* Cs4Sn5 in I4, tetragonal: r2SCAN+rVV10 mean atomic volume 58.5 A^3/atom
* Fe5B2 in Cmmm: r²SCAN mean atomic volume 9.7 A^3/atom
* CuF6Fe in P42/n, tetragonal: r2SCAN+U mean atomic volume 12.4 A^3/atom
* Ag3CuF6 in I4/m, tetragonal: HSE06 mean atomic volume 14.2 A^3/atom
* CCdN2 in R-3m, rhombohedral: r2SCANh mean atomic volume 13.2 A^3/atom [experiment: volume 13.10 Å³/atom (diffraction)]
* NiPtSi in P-62m, hexagonal: r²SCAN mean atomic volume 12.6 A^3/atom
* EuO4S in F-43m, cubic: r²SCAN mean atomic volume 15.0 A^3/atom
* B4IrTa in Pmma, orthorhombic: r²SCAN mean atomic volume 9.6 A^3/atom
* Sr5Mn2O9 in Cm: r2SCAN+U mean atomic volume 14.0 A^3/atom
* Ga2PtU in Cmcm, orthorhombic: PBE mean atomic volume 18.7 A^3/atom
* I3K7Mn2O6 in P-6, hexagonal: r²SCAN mean atomic volume 32.4 A^3/atom
* As2Sn in Pa-3, cubic: r²SCAN mean atomic volume 24.2 A^3/atom